DFT results

Q: What does GLLB-SC give for MgBeSi₂P₄ (I4̄)?
A: The calculated E_gap is 2.32 eV.

Task: estimate the HSE result for Ga2AlAs3 (I-4m2) (at 1.5 GPa).
Answer: calculated E_gap 1.91 eV

Q: What does HSE give for CsRbNa₂Ti₂O₆ (Amm2) (+3.6% uniaxial strain along [100])?
A: The calculated E_gap is 5.19 eV.

Q: What does SG4 give for Mg₄HgO₅ (C2/m)?
A: The reciprocal of the direction-averaged inverse hole effective mass is 2.363 m0.

Q: What does r²SCAN give for SiPb (Ibam) (on the lattice of SiSn)?
A: The average distance from each atom to its closest neighbor is 2.556 Å and the avg. NN distance at the Pb site (4 neighbors) is 2.893 Å.

Q: What does r²SCAN give for SrSeO₄ (I4₁/a) (-0.75% biaxial strain in the (001) plane)?
A: The min. optical phonon freq. at Γ (imag. as negative) is 103.4 cm-1, the one-third of the trace of the high-frequency dielectric tensor is 2.966, the directionally averaged long-wavelength refractive index is 1.722 and the birefringence (ne − no) is -0.013.

Q: What does GGA-PBEsol give for AgF (P63/mmc) (-1.2% biaxial strain in the (0001) plane)?
A: The min. optical phonon freq. at Γ (imag. as negative) is 49.39 cm-1.

Task: estimate the GGA-PBEsol result for LaRuCoB₂ (I4̄m2).
Answer: bulk resistivity at room temperature 25.1 μΩ-cm

Task: estimate the SCAN0 result for AcZn₂PN₄ (I4̄2m).
Answer: calculated minimum direct band gap 4.071 eV

Task: estimate the r2SCAN+D3(BJ)-ATM result for YSeO₃F (P2₁/m) (+1.5% uniaxial strain along [100]).
Answer: average volume per atom 16.7 Å^3/atom

Task: estimate the PET-MAD-S 1.6 (machine-learned potential) result for BaAgF₆ (R3̄m).
Answer: heat of formation -2.25 eV/atom

Q: What does GGA-PBEsol give for CrAu3 (Pm-3m)?
A: The average volume per atom is 16.5 Å^3/atom.

Q: What does SevenNet-0 (machine-learned potential) give for CaAg2SiSe4 (I-42m)?
A: The average volume per atom is 24.7 Å^3/atom.

Q: What does PET-MAD-S 1.6 (machine-learned potential) give for SrCuGaN (P4/nmm)?
A: The Voigt–Reuss–Hill shear modulus is 33.80 GPa, the polycrystalline Young's modulus (Hill) is 89.10 GPa, the single-crystal elastic constant C11 is 121.1 GPa, the single-crystal elastic constant C12 is 49.47 GPa, the single-crystal elastic constant C13 is 66.02 GPa and the single-crystal elastic constant C33 is 135.1 GPa.

Q: What does PET-MAD-S 1.6 (machine-learned potential) give for LaCuSb (P-6m2)?
A: The bulk modulus is 72 GPa.

Task: estimate the r²SCAN result for NbNi₃ (P6₃/mmc).
Answer: average volume per atom 12.0 Å^3/atom
In the lab, NbNi3 (Pmmn) shows a volume of 12.44 Å³/atom (diffraction).

Q: What does GGA-PBEsol give for Sc₂O₂S (P3̄m1) (-4.5% uniaxial strain along [0001])?
A: The min. optical phonon freq. at Γ (imag. as negative) is 203.6 cm-1, the directionally averaged lattice thermal conductivity κL at 300 K is 17.54 W/mK, the lattice thermal conductivity perpendicular to the c axis at 300 K is 18.28 W/mK, the c-axis lattice thermal conductivity at 300 K is 16.06 W/mK and the average lattice thermal conductivity of the isotopically pure crystal at 300 K is 17.66 W/mK.

Q: What does GGA-PBEsol give for La₂CuZn (Pmm2)?
A: The bulk resistivity at room temperature is 65.4 μΩ-cm.

Task: estimate the MACE-MPA-0 (machine-learned potential) result for 1T-PdSe₂.
Answer: average volume per atom 20.4 Å^3/atom
Experiment gives PdSe2 (Pbca) a volume of 21.20 Å³/atom (diffraction).

Q: What does MACE-MPA-0 (machine-learned potential) give for InGaAl₂N₄ (Amm2) (-1% biaxial strain in the (001) plane)?
A: The energy relative to the unstrained structure is 1.699 meV per atom and the average in-plane stress (tensile positive) is -2.259 GPa.

Q: What does SCAN give for TiNiCoAl (F4̄3m) (remark: doubtful: a missing or small moment may come from starting with too little spin, or none)?
A: The heat of formation is -0.65 eV/atom.

Task: estimate the PET-MAD-S 1.6+D3(BJ) (machine-learned potential) result for Sc₄In₂GaN₇ (R3m).
Answer: bulk modulus 211 GPa

Q: What does r²SCAN give for FrScS₂ (P6₃/mmc)?
A: The conduction-band effective mass is 0.55 m0.

Q: What does PET-OMAD-S (machine-learned potential) give for BaPtZnIn (R3m)?
A: The average volume per atom is 25.7 Å^3/atom.